First-principles data

- rutile MoO₂ (P4₂/mnm, #136): r2SCAN meta-GGA lattice constant a 4.635 Å, lattice constant c 3.188 Å, density 6.204 g/cm³, mean distance to the nearest neighbour 1.998 Å; vs experimental value: a = 4.847, c = 2.814 Å (diffraction); MoO2 (distorted rutile, P21/c): density 6.47 g/cm³
- ScGe2SbSe5 (Cm): HSE06 hybrid DFT lattice constant a 12.70 Å, lattice constant b 5.632 Å, lattice constant c 8.981 Å, density 5.136 g/cm³, mean distance to the nearest neighbour 2.587 Å, β of the conventional cell 134.6 °
- tetragonal SnGe₃ (P-4m2, #115), under biaxial strain of +1% in the (001) plane: r2SCAN meta-GGA lattice constant a 4.211 Å, lattice constant c 5.880 Å, density 5.360 g/cm³, mean distance to the nearest neighbour 2.540 Å, shortest distance from Sn to its first shell of neighbours 2.628 Å, longest distance from Sn to its first shell of neighbours 2.628 Å
- triclinic Zr₄YO₉ (P1, #1), external pressure of 7.5 GPa: r2SCAN meta-GGA lattice constant a 5.140 Å, lattice constant b 5.963 Å, lattice constant c 6.260 Å, density 6.005 g/cm³, mean distance to the nearest neighbour 2.091 Å, shortest distance from O to its first shell of neighbours 2.021 Å
- triclinic Al₂AgCuC₂O₂Cl₈ (P1, #1), +0.75% [010] uniaxial strain: r2SCAN+D3(BJ) lattice constant a 6.857 Å, lattice constant b 7.028 Å, lattice constant c 8.528 Å, density 2.471 g/cm³, mean distance to the nearest neighbour 1.863 Å, shortest distance from O to its first shell of neighbours 1.124 Å
- tetragonal Hf₃Te₂ (I4/mmm, #139): r2SCAN+D3(BJ) lattice constant a 3.678 Å, lattice constant c 18.21 Å, density 10.66 g/cm³, mean distance to the nearest neighbour 2.933 Å, mean distance from Te to its 5 nearest neighbours 2.933 Å; vs experimental value: a = 3.684, c = 17.901 Å (cell quoted from ICSD entry 75936)
- trigonal ReVP₂ (P-3m1, #164): r2SCAN meta-GGA lattice constant a 3.164 Å, lattice constant c 6.227 Å, density 9.196 g/cm³, mean distance to the nearest neighbour 2.384 Å, mean distance from Re to its 6 nearest neighbours 2.435 Å
- RuAlCl6 (R-3m), +2% uniaxial strain along [0001]: r2SCAN+rVV10 (remark: not the ground state) lattice constant a 11.84 Å, lattice constant c 6.029 Å, density 2.320 g/cm³, mean distance to the nearest neighbour 2.339 Å, shortest distance from Cl to its first shell of neighbours 2.335 Å, longest distance from Cl to its first shell of neighbours 2.367 Å